Crystal	Symmetry	Theory	Result	measured
NiTiO3	R3c	r²SCAN+U	atomic volume 10 Å³ per atom	NiTiO3 (R-3): volume = 10.11 Å³/atom (diffraction)
cadmium hexafluorozirconate	R$\bar{3}$	r²SCAN+rVV10	E$_{form}$ -3.4 eV per atom	-
Pt$_2$Ga$_3$	P$\bar{3}$m1	optB86b-vdW	atomic volume 17 Å³ per atom	volume = 15.95 Å³/atom (diffraction)
cesium germanium tribromide	Amm2	r²SCAN+rVV10	net magnetization 0.0 μB per atom	-
NiCr$_2$S$_4$	C2/m	r2SCAN	electron effective mass m* 0.92 m₀	-
BaY$_2$MgO$_5$	Immm	r2SCAN	atomic volume 14 Å³ per atom	-
Rb$_2$PbGeBr$_6$	Pc	r2SCAN	atomic volume 36 Å³ per atom	-
calcite-type aluminum orthoborate	-	r2SCAN	hole effective mass in the heaviest direction 2.42 m₀; energy separation between the highest and second-highest valence bands at the VBM k-point 0.00 eV; closest approach in energy of the next band to the lowest conduction band in the vicinity of the CBM 0.71 eV; minimum VB1–VB2 splitting over states near the VBM 0.00 eV	-
Rh$_2$CoAl	Fm$\bar{3}$m	r2SCAN	atomic volume 13 Å³ per atom	-
Mg2Zn2Ta2O9	P-3c1	HSE06	computed min. direct gap 5.73 eV	-
La$_2$H$_5$	P6$_3$/mmc	r²SCAN+rVV10, from the Fermi surface	directionally averaged Drude plasma energy 2.37 eV	-
Rb$_2$CuTaSe$_4$	Fddd	r²SCAN+rVV10	ρ$_{calc}$ 5.02 g/cm³; energy relative to the most stable decomposition products -11 meV/atom; atomisation energy per atom 4.23 eV per atom	-
LiGaTiO$_4$	P4$_1$22	HSE06	computed bandgap energy 4.3 eV	-
K$_2$RhGaH$_6$	Fm$\bar{3}$m	HSE06	computed min. direct gap 1.46 eV; ρ$_{calc}$ 3.34 g/cm³; energy relative to the most stable decomposition products 122 meV/atom	-
infinite-layer SrFeO$_2$	P4/mmm	r2SCAN	ρ$_{calc}$ 5.31 g/cm³; energy relative to the most stable decomposition products 71 meV/atom; atomisation energy per atom 5.28 eV per atom	-
Cu$_2$PtBr$_6$	P$\bar{3}$1m	r²SCAN+rVV10	computed bandgap energy 0.2 eV	-
CaBO$_2$(OH)	P2$_1$	r2SCAN	computed bandgap energy 5.2 eV	-
PdPtIn$_2$	Fm$\bar{3}$m	PBEsol	net magnetization 0.0 μB per atom	-
antimony tribromide	R3	r²SCAN+D3	net magnetization 0.0 μB per atom	-
Mn$_4$FeNi	P4/mmm	r2SCAN	E$_{form}$ -0.1 eV per atom	-
ReO2N	Cmcm	r²SCAN+rVV10	atomic volume 16 Å³ per atom	-
tin(II) bromide	Pnna	r²SCAN+rVV10	computed Kane energy at the minimum direct band gap 0.08 eV	-
ordered TiSb$_{0.5}$P$_{0.5}$	P6$_3$/mmc	phonons alone in r²SCAN, at 300 K	r2SCAN electron mean free path at 300 K 11.9 nm	-
La$_2$Ru$_2$I	P6$_3$/mmc	r²SCAN+rVV10	atomic volume 29 Å³ per atom	-
RbH$_2$I$_2$Br	Imm2	r²SCAN+rVV10	ρ$_{calc}$ 3.22 g/cm³; atomisation energy per atom 2.25 eV per atom	-
Li$_2$TiS$_3$	C2/m	r²SCAN+rVV10	net magnetization 0.0 μB per atom	-
C15 YPt$_2$	-	r²SCAN+rVV10	ρ$_{calc}$ 14.39 g/cm³; energy relative to the most stable decomposition products 34 meV/atom; atomisation energy per atom 6.69 eV per atom; N(E$_F$) 0.45 per eV per atom	-
RbP$_3$Te$_2$O$_{12}$	R$\bar{3}$c	r2SCAN	atomic volume 16 Å³ per atom	-
PSCl	Cc	r²SCAN+D4	net magnetization 0.0 μB per atom	-
Li$_2$SrSiS$_4$	I$\bar{4}$2m	r2SCAN	hole effective mass in the heaviest direction 1.20 m₀; energy separation between the highest and second-highest valence bands at the VBM k-point 0.41 eV; closest approach in energy of the next band to the lowest conduction band in the vicinity of the CBM 1.41 eV; minimum VB1–VB2 splitting over states near the VBM 0.35 eV	-
NaBaBN$_2$	P4/nmm	r2SCAN	electronic contribution to the dielectric constant 3.75; lowest optical phonon frequency at Γ -59 1/cm; highest phonon frequency at Γ with the non-analytical term correction 1792 1/cm	-
ZrMoGa	I4/mmm	r2SCAN	net magnetization 0.0 μB per atom	-